DFT results

## rhombohedral Sn3Si5Ge8 [No. 160]
SG4 results
remark: doubtful: it includes the strain energy of another functional's geometry
formation energy per atom: 0.08 eV per atom

## trigonal Zr2N2S [No. 164], [0001] axis strained uniaxially by -1.6%
r²SCAN results
a: 3.633 Å
unit cell dimension c: 6.335 Å
volumetric mass density: 5.561 g/cm³
avg. NN distance rNN: 2.277 Å
shortest Zr nearest-neighbour distance: 2.143 Å
longest Zr bond length in the first coordination shell: 2.155 Å
experimental value: unstrained Zr2N2S (P-3m1): a = 3.605, c = 6.412 Å (diffraction)

## hexagonal MgZnIn intermetallic [No. 189], using the MgZnAl cell parameters
r²SCAN results
resistivity ρ at 300 K: 9.0 μΩ cm

## Ga2STe2 [I41md], on the lattice of In2STe2
DD-PBE0 results
calculated E_gap: 1.40 eV

## BeBiO3 [R3]
MACE-MPA-0+D3(BJ) (machine-learned potential) results
lowest optical phonon frequency at Γ (imaginary shown as negative): 64.56 cm-1

## monoclinic Ba2Ag5SbSe5S [No. 8]
r2SCAN+rVV10 results
formation energy per atom: -0.82 eV per atom

## monoclinic sodium lithium sulfide Na2LiS3 [No. 8]
AK13 results
remark: doubtful
directional harmonic mean hole mass ⟨1/mh*⟩⁻¹: 2.642 m₀

## rhombohedral niobium gallium phosphide Nb2GaP [No. 166]
PBEsol results
elastic stiffness coefficient c13: 118.7 GPa
elastic stiffness coefficient c33: 190.5 GPa
elastic stiffness coefficient c44: 89.20 GPa
ħω_p (directional average): 4.582 eV
ħω_p,ab: 4.469 eV
ħω_p,c: 4.798 eV

## orthorhombic Mg2GeO4 [No. 70]
HSE06 results
remark: doubtful: it includes the strain energy of another functional's geometry
energy relative to the Fd-3m phase: 123.9 meV atom⁻¹

## rhombohedral lutetium indium gallium nitride Lu2In2GaN5 [No. 166]
PBEsol results
lowest optical phonon frequency at Γ (imaginary shown as negative): 53.48 cm-1

## HfSnS2Se2 [P-3m1]
HSE06+D3(BJ) results
average volume per atom: 22.6 A^3/atom

## Co3Zn [P4/mmm]
HSE06 results
calculated E_gap: 0.00 eV